First-principles data

Compound; Symmetry; System; Theory; Remark; Result; experimental value
UPO; P4/nmm; -; DFT-PBEsol; -; energy of formation -1.87 eV per atom; -
Co2Al2Si; P-3m1; -; hybrid DFT (HSE06); -; energy of formation -0.33 eV per atom; -
Ca3PdGa3Ge2; P-62m; -; PET-OMAD-S (machine-learned potential); without LO-TO splitting; top optical phonon 250 cm⁻¹; -
CdPb2SnS4; C2/m; -; DFT (LDA); -; hole mass (harmonic mean over directions) 0.244 m_e; -
Ru4Cu2NiAl7; C2/m; -; DFT-PBEsol; -; elastic Debye temperature 482.6 K; -
Zr2TiCo3Cu6; Fmmm; -0.8% isotropic strain within the (001) plane; HISS; -; calculated band gap 0.00 eV; -
ilmenite ZnSnO3; -; -; DFT (r2SCAN); -; energy of formation -1.73 eV per atom; -
Ca2NiGe2; C2/m; -; MACE-MPA-0 (machine-learned potential); -; lowest optical phonon at the zone centre (negative if imaginary) 71.64 cm⁻¹; -
ordered Cd0.375Hg0.125Zn0.5Se; R3m; pressure: 6 GPa; DFT (r2SCAN); -; "lattice constant a 4.032 Å; lattice constant c 80.66 Å; density 6.279 g/cm³; mean distance to the nearest neighbour 2.446 Å; shortest distance from Cd to its first shell of neighbours 2.554 Å; longest distance from Cd to its first shell of neighbours 2.569 Å"; -
CoRuAgCu; Pmm2; -; SevenNet-0 (machine-learned potential); -; bulk modulus 143 GPa; -
Ni3Au; P63/mmc; on the lattice of Ni3In; DFT (r2SCAN); -; bulk modulus 161 GPa; -
chalcopyrite CuAlSe2; I-42d; -; hybrid DFT (HSE06); -; volume 21.9 Å³ per atom; volume 21.54 Å³/atom (diffraction)
SnPtS4; P-4m2; -; DFT (r2SCAN); -; energy of formation -0.50 eV per atom; -
Zr2PtNiSi4; Cmc21; Cmc21 site ordering, fraction of unlike pairs = 100%; revTPSS; doubtful: it includes the strain energy of another functional's geometry; energy of formation -0.59 eV per atom; -
MnFe6Al5; Cmmm; -; MACE-MPA-0 (machine-learned potential); -; volume 11.8 Å³ per atom; -
WV3S2Se6; P3m1; -; r²SCAN+rVV10; -; energy of formation -0.85 eV per atom; -
Li2MoS4; I-42m; -; DD-RSH-CAM; -; calculated smallest direct gap 3.165 eV; -
NpOs2Si2; I4/mmm; -; MACE-MPA-0 (machine-learned potential); -; "shear modulus (Hill average) 69.89 GPa; Young's modulus (Hill average) 183.9 GPa; elastic constant C11 248.2 GPa; elastic constant C12 140.1 GPa; elastic constant C13 123.3 GPa; elastic constant C33 228.1 GPa"; -
ordered Ge0.75Si0.25C; P-6m2; -; hybrid DFT (HSE06); -; calculated band gap 2.26 eV; -
Sc4LiAg3; P4/mmm; -; AM05; doubtful: it includes the strain energy of another functional's geometry; energy of formation -0.17 eV per atom; -
Zr2Ti2Hg; Cmmm; -; PET-OMat-S (machine-learned potential); -; lowest optical phonon at the zone centre (negative if imaginary) 58.64 cm⁻¹; -
HfNb6C2N5; Imm2; -; HISS; -; calculated band gap 0.00 eV; -
C14H14N4O4; P-1; pressure: 2 GPa; HSE06+D3(BJ); -; calculated smallest direct gap 3.136 eV; -
NpPd2Ge2; I4/mmm; -; DFT (LDA); -; net moment 0.76 μB per atom; -
Ba4SbI5; Immm; on the lattice of Ba4AsI5; DFT (r2SCAN); -; "mean distance to the nearest neighbour 3.447 Å; mean distance from the Sb site to its 6 nearest neighbours 3.452 Å"; -
CsMnBr3; P63/mmc; -1% isotropic strain within the (0001) plane; DFT (r2SCAN); not the ground state; "largest spin moment on one atom 4.597 μB; orbital moment of the most magnetic element 0.013 μB; energy relative to the unstrained cell 0.769 meV/atom; mean in-plane stress, positive in tension -0.380 GPa"; unstrained CsMnBr3 (CsNiCl3 type, P63/mmc): ordered moment 3.5 μB (for Mn, 4.5 K)
Mo2Cr3C2; C2/m; +1.2% [100] uniaxial strain; DFT-PBEsol; doubtful: the average over energy may be far from the value at the Fermi level itself, and can even change the other way; density of states within about 0.2 eV of the Fermi level 0.662 states/eV per atom; -
NbSn2S2Se4; P3m1; -; r²SCAN+D3(BJ); -; volume 23.8 Å³ per atom; -
UFeGa; P-62m; +2.4% [0001] uniaxial strain; AM05; -; calculated band gap 0.00 eV; -
As3Al2N3P2; Cm; -; DFT (r2SCAN); -; mean distance from the As site to its 4 nearest neighbours 2.369 Å; -
Ruddlesden-Popper Ba2ZrO4; -; -; WC; -; "onset of strong absorption (10 per μm) 4.184 eV; reflectance at 589 nm 14.88 %; refractive index at 589 nm 2.256; extinction coefficient at 589 nm 0.000; refractive index at 193 nm 2.127; extinction coefficient at 193 nm 1.097"; -
CuAlTe2; Ama2; -; hybrid DFT (HSE06); -; energy relative to the I-42d order 42.72 meV/atom; -